Computed values

tetragonal RbNaPdH2 (P4/nmm)
functional: DFT (r2SCAN)
volume: 19.1 Å³ per atom

orthorhombic CsNaS3 (Cmc2_1)
functional: r2SCAN+rVV10
volume: 30.7 Å³ per atom

tetragonal Ba2Zn2Pt2F3 (P4/nmm)
functional: DFT (r2SCAN)
volume: 19.2 Å³ per atom

tetragonal TlAgTe2 (P-4m2)
functional: DFT (r2SCAN)
volume: 35.3 Å³ per atom
experiment: TlAgTe2 (I-4m2): volume 29.23 Å³/atom (diffraction)

orthorhombic ZrGa4 (Cmmm)
functional: DFT-PBE
volume: 17.8 Å³ per atom

orthorhombic SrCuN (Pmmm)
functional: DFT (r2SCAN)
volume: 17.4 Å³ per atom
experiment: SrCuN (Pnma): volume 17.92 Å³/atom (diffraction)

CoCr5S8 (P-1)
functional: DFT (r2SCAN)
volume: 16.2 Å³ per atom

CsAuSb (Cmce)
functional: DFT (r2SCAN)
volume: 39.3 Å³ per atom

hexagonal Mn5P2Se2 (P6_3mc)
functional: r2SCAN+rVV10
volume: 17.6 Å³ per atom

orthorhombic TmMn4Ge2 (Cmmm)
functional: DFT (r2SCAN)
volume: 17.0 Å³ per atom

RuGaAl (P4/nmm)
functional: DFT (r2SCAN)
volume: 13.8 Å³ per atom

tetragonal TaMoO4 (I4_1md)
functional: hybrid DFT (HSE06)
volume: 11.8 Å³ per atom

monoclinic SrFeGe2O6 (C2/c)
functional: r2SCAN+U
volume: 12.8 Å³ per atom

orthorhombic TaPt2 (Immm)
functional: DFT (r2SCAN)
volume: 15.8 Å³ per atom
experiment: TaPt2 (Cmcm): volume 15.90 Å³/atom (diffraction)

trigonal EuB2O3F2 (P-3)
functional: DFT (r2SCAN)
volume: 11.0 Å³ per atom

beta-boron oxide
functional: DFT-PBE
volume: 7.7 Å³ per atom
experiment: B2O3 (P3121): volume 9.05 Å³/atom (diffraction)

Ni2CoO4 (Pmma)
functional: r2SCAN+U
volume: 10.0 Å³ per atom

tetragonal LaPt2O4 (I4_1/a)
functional: DFT-PBEsol
volume: 12.9 Å³ per atom

Mg3Zn7Te10 (P-4m2)
functional: DFT-PBEsol
volume: 29.5 Å³ per atom

KWPN4 (I-4)
functional: DFT-PBE
volume: 18.1 Å³ per atom

Ca2WPN5 (P4/nmm)
functional: DFT (r2SCAN)
volume: 12.6 Å³ per atom

orthorhombic Li2O3(O2) (Pmn2_1)
functional: DFT (r2SCAN)
volume: 10.1 Å³ per atom

cubic K3TaS4 (I-43m)
functional: HSEsol
volume: 28.5 Å³ per atom
experiment: K3TaS4 (Pnma): volume 29.71 Å³/atom (293 K, diffraction)

hexagonal tin monosulfide (P-6m2)
functional: DFT-PBE
volume: 24.9 Å³ per atom
experiment: SnS (Pnma): volume 24.19 Å³/atom (diffraction)

cubic YbScIr4 (F-43m)
functional: DFT (r2SCAN)
volume: 17.1 Å³ per atom

tetragonal Sr2FeO3Cl (P4/nmm)
functional: r2SCAN+U
volume: 15.9 Å³ per atom
experiment: volume 15.72 Å³/atom (diffraction)

monoclinic Cu3V4S8 (Cm)
functional: DFT (r2SCAN)
volume: 16.8 Å³ per atom
experiment: volume 16.02 Å³/atom (diffraction)

Mg2PtAgIn2 (F222)
functional: DFT-PBE
volume: 20.8 Å³ per atom

tetragonal ordered Sn0.2Ge0.8Te (I4/mmm)
functional: r2SCAN+rVV10
volume: 27.4 Å³ per atom

monoclinic SrLaFe2O6 (C2/m)
functional: r2SCAN+U
volume: 11.8 Å³ per atom

KZnScTe3 (Cmcm)
functional: DFT (r2SCAN)
volume: 31.4 Å³ per atom

cubic NaBe13 (Fm-3c)
functional: r2SCAN+rVV10
volume: 9.5 Å³ per atom